Crystal, Space group, Case, Theory, Remark, Result, observed
Br3CsHg, Pm-3m, -3% uniaxial strain parallel to [111], DFT (PBEsol), -, V/N 34 Å^3/atom, unstrained Br3CsHg (Pm-3m): volume 38.42 Å³/atom (diffraction)
N2VZr, R-3m, -, PET-OMAD-S (machine-learned potential), -, V/N 10 Å^3/atom, -
N3NbTa2, P-6m2, -, r2SCAN+rVV10, -, calculated bandgap energy 0.0 eV, -
Li3SrAlTe4, P-43m, -, DFT (r2SCAN), -, calculated bandgap energy 1.9 eV, -
ferroelectric sodium nitrite, -, +2% uniaxial strain parallel to [010], PBE+D3, -, electron effective mass m* 3.08 m₀, -
BiHf2NaO6, P4mm, -, DFT (PBE), -, formation energy from the elements -2.7 eV atom⁻¹, -
In2Al3N5, R-3m, -, DFT (PBEsol), -, density ρ 6.325 g/cm3; mean nearest-neighbour distance 2.129 angstrom; length of lattice vector a 3.031 angstrom; c-axis lattice parameter 37.66 angstrom; mean distance between the aluminum site and the 6 closest atoms 2.088 angstrom, -
Ge2SSe, Pmn21, -, DFT (LDA), -, formation energy from the elements -0.4 eV atom⁻¹, -
thallium gallium disulfide, -, "atomically thin sheet, fixed TlGaSe2 cell", PBEsol+D3(BJ), doubtful, ionization potential (IP) 5.9 eV, -
cubic perovskite MoO3Pb, Pm-3m, at a pressure of 6 GPa, PET-OMAD-S (machine-learned potential), -, lowest optical phonon frequency at Γ (imaginary shown as negative) 56.48 1/cm, -
NbSeTe, P3m1, "+2.25% (0001) biaxial strain, out-of-plane dimension fixed", PBE+D3(BJ), -, strain energy per atom 11.16 meV atom⁻¹; average in-plane stress (tensile positive) 3.527 GPa, -
GaPO4, I-4, -, DFT (r2SCAN), -, electron effective mass m* 0.55 m₀, -